Computed values

As measured, KIO3 (P1) has a volume of 17.76 Å³/atom (diffraction). Within PBEsol, potassium iodate [P6₃, hexagonal] is found to have a V/N of 24.4 Å³ per atom. Cu2 Ti3 W1 [P4/mmm, tetragonal] was studied in PET-MAD-S 1.6 (machine-learned potential), where its V/N equals 14.8 Å³ per atom.